Simulation summary

Within hybrid DFT (HSE06), a sheet of SnSSe (space group Cm) (2 layers) is found to have a computed bandgap energy of 1.55 eV. Measurements on SnSSe (alloy, P-3m1) find a band gap of 1.59 eV (nanostructure, diffuse reflectance).
a (110)-oriented HP3-SiS₂ surface (17.1-Å-thick slab) was studied in PBE0@PBE, where its computed bandgap energy equals 4.17 eV.
Within RPBE, Co3Mn (space group Pm-3m) (remark: doubtful) is found to have a computed bandgap energy of 0.00 eV.
Within DFT (PBEsol), a (010)-oriented ordered Sr₀.₂₅Ca₀.₇₅O surface (space group C2/m, monoclinic) (5.2-Å-thick slab) is found to have a computed bandgap energy of 1.39 eV.
Within PBE0@PBE, a two-dimensional structure of ordered PbTe₀.₂₅Se₀.₇₅ is found to have a computed bandgap energy of 2.00 eV.
Pb₂ZrSnO₆ (space group Pmm2, orthorhombic) was studied in mBJ, where its computed bandgap energy equals 3.32 eV.
A two-dimensional structure of MoSSe (space group P6₃mc, hexagonal) (2-layer stack) was studied in PBE+D3(BJ), where its computed bandgap energy equals 0.88 eV. Experiment gives MoSSe (P3m1) a band gap of 1.96 eV (film, 1 layer, 13 K, scanning tunnelling spectroscopy).
Within optB88-vdW, a (001) slab of AlAs (thickness ~8 Å, In replacing the outermost Al atoms) is found to have a computed bandgap energy of 0.00 eV.